vacancy-ordered double perovskite Rb2SnCl6 [Fm-3m], at 1.5 GPa by DFT (PBEsol) → volume 26 Å³/atom [expt.: Rb2SnCl6 (Fm-3m) at ambient pressure: volume 28.94 Å³/atom (diffraction)]
GaAlN$_2$ [P4/mmm], uniaxial strain ε = -1.5% along [110] by revPBE+D3(BJ) → volume 9 Å³/atom